{"compound": "Ti3AuSb5", "space_group": "Pmmn", "method": "r2SCAN+rVV10", "remark": "the magnetic order is undecided", "largest local moment [Bohr magnetons]": 0.28, "saturation magnetization [T]": 0.04, "absolute DOS spin polarization at E_F [%]": 23, "energy of the lowest non-ferromagnetic order relative to the ferromagnetic state [meV per magnetic atom]": 2}
{"compound": "Au2CmBr5", "space_group": "P-1", "method": "r2SCAN+rVV10", "largest local moment [Bohr magnetons]": 6.77, "saturation magnetization [T]": 0.00, "energy of the lowest non-ferromagnetic order relative to the ferromagnetic state [meV per magnetic atom]": -2}
{"compound": "Rh2FeIn", "space_group": "P4/mmm", "method": "r2SCAN", "largest local moment [Bohr magnetons]": 3.49, "saturation magnetization [T]": 0.00, "absolute DOS spin polarization at E_F [%]": 0.00, "energy of the lowest non-ferromagnetic order relative to the ferromagnetic state [meV per magnetic atom]": -25}
{"compound": "Sr(VO)2(PO4)2", "space_group": "Fdd2", "method": "r2SCAN+U", "remark": "the magnetic order is undecided", "largest local moment [Bohr magnetons]": 0.75, "saturation magnetization [T]": 0.14, "energy of the lowest non-ferromagnetic order relative to the ferromagnetic state [meV per magnetic atom]": 0.0, "experiment": "ordered moment 0.9 μB (powder, for V, 1.8 K, saturation magnetization per V)"}
{"compound": "Cu8Al4CrGeO14", "space_group": "Cm", "method": "r2SCAN+U", "largest local moment [Bohr magnetons]": 2.37, "saturation magnetization [T]": 0.00, "energy of the lowest non-ferromagnetic order relative to the ferromagnetic state [meV per magnetic atom]": -33.3}
{"compound": "SrFe2O5", "space_group": "C2/c", "method": "r2SCAN+U", "largest local moment [Bohr magnetons]": 3.24, "saturation magnetization [T]": 0.00, "energy of the lowest non-ferromagnetic order relative to the ferromagnetic state [meV per magnetic atom]": -16}
{"compound": "Fe2Ni2Ir", "space_group": "P4/nmm", "method": "r2SCAN", "remark": "the magnetic order is undecided", "largest local moment [Bohr magnetons]": 3.37, "saturation magnetization [T]": 1.26, "absolute DOS spin polarization at E_F [%]": 61, "energy of the lowest non-ferromagnetic order relative to the ferromagnetic state [meV per magnetic atom]": -4}
{"compound": "Ti2Mn3Co", "space_group": "P6_3/mmc", "method": "r2SCAN", "largest local moment [Bohr magnetons]": 3.09, "saturation magnetization [T]": 1.04, "absolute DOS spin polarization at E_F [%]": 14}